Calculated properties

PET-OMat-S (machine-learned potential) run on GaInNSb (P3m1) (remark: without LO-TO splitting) finished: highest-frequency Γ mode without LO–TO splitting = 593 cm⁻¹
PBEsol run on orthorhombic magnesium germanium nitride finished: hole effective mass m_h* harmonically averaged over directions = 0.566 mₑ
PET-OMAD-S (machine-learned potential) run on BiMgCs (P4/nmm) finished: shear modulus (VRH average) = 10.61 GPa, Young's modulus E in the Hill approximation = 26.09 GPa, c11 = 37.01 GPa, c12 = 5.29 GPa, c13 = 9.76 GPa, c33 = 22.87 GPa
PBE run on indium (R-3m) (remark: doubtful) finished: N(E) within ~0.4 eV of E_F = 0.468 states/eV per atom, ρλ figure of merit for c-axis transport = 7.270 10⁻¹⁶ Ω m²
PBE run on Zr2PbBaO6 (Amm2) (remark: doubtful: it includes the strain energy of another functional's geometry) finished: E_form = -2.8 eV atom⁻¹
PET-OMAD-S+D3(BJ) (machine-learned potential) run on Al4Se3S (P3m1) finished: E_form = -0.7 eV atom⁻¹
PBE run on lithium thiogallate (R3m) finished: volume = 21 Å³ per atom [measured: LiGaS2 (Pna21): volume 20.01 Å³/atom (diffraction)]
vdW-DF-cx run on Sn6CuAg5 (P-3m1), -0.5% (0001) biaxial strain finished: volume = 22 Å³ per atom
PBEsol run on Au2Sb (P4/nmm) finished: volume = 20 Å³ per atom
SevenNet-0+D3(BJ) (machine-learned potential) run on Al2CO (P-6m2), at 9 GPa finished: volume = 10 Å³ per atom
PBEsol+U run on titanium orthosilicate (Cmmm) finished: hole effective mass m_h* harmonically averaged over directions = 1.687 mₑ, shear modulus (VRH average) = 149.7 GPa, Young's modulus E in the Hill approximation = 376.1 GPa
PBE run on WTe2, sheet finished: E_vac − E_F = 4.4 eV
WC run on Al4P3As (Amm2) finished: theoretical lowest direct band-gap energy E_dir = 1.311 eV
PBE+U run on VLaBaO4 (I4mm) finished: largest on-site spin moment = 1.830 μ_B
PBEsol run on rock-salt titanium nitride, -2% (110) biaxial strain finished: N(E) within ~0.2 eV of E_F = 0.388 states/eV per atom, average band velocity magnitude at E_F = 7.472 10⁵ m/s, E_strained − E_unstrained = 14.90 meV atom⁻¹, ⟨σ_∥⟩ (tension positive) = -13.44 GPa
r2SCAN run on ZnHgSe2 (P3m1), +1% (0001) biaxial strain finished: volume = 26 Å³ per atom
HSEsol run on zinc-blende GaP (F-43m) finished: theoretical bandgap energy = 2.2 eV [measured: band gap 2.25 eV (p-type)]
HSE03 run on Sr-åkermanite (strontium magnesium disilicate), in the Sr2MgGe2O7 lattice finished: theoretical bandgap energy = 5.7 eV [measured: unstrained Sr2MgSi2O7 (P-421m): optical gap 7.29 eV (powder, 10 K, host exciton peak in synchrotron VUV excitation spectrum)]
MACE-MPA-0 (machine-learned potential) run on wurtzite aluminum arsenide (P63mc) finished: lowest ω_opt(Γ) (< 0 if imaginary) = 86.00 cm⁻¹
PBEsol run on ZnMg6O7 (R-3m), -1% strain applied along the [11-20] axis finished: volume = 9 Å³ per atom
PBEsol run on MoHfBaO6 (F-43m) finished: volume = 14 Å³ per atom
PET-OMat-S (machine-learned potential) run on RhCo4Ni (P3m1) finished: compression modulus = 181 GPa
PBEsol run on Ni3PtCo3 (R3m), +2% strain applied along the [0001] axis finished: net spin moment = 1.0 μB per atom
PBE run on SRO (P4/mmm) finished: N(E) within ~0.4 eV of E_F = 0.618 states/eV per atom, largest on-site spin moment = 1.101 μ_B [measured: SrRuO3 (Pnma): ordered moment 1.4 μB (for Ru, neutron powder diffraction)]